Task: estimate the PBEsol+D3(BJ) result for hexagonal InTe (indium monotelluride) [P-6m2].
Answer: calculated smallest direct gap 0.325 eV
Measurements on InTe (I4/mcm) find a band gap of 0.22 eV (polycrystal, optical absorption).